DFT results

Measurements on KI (Fm-3m) find a static permittivity of 5.1. BLYP predicts that rock salt potassium iodide has a static permittivity of 6.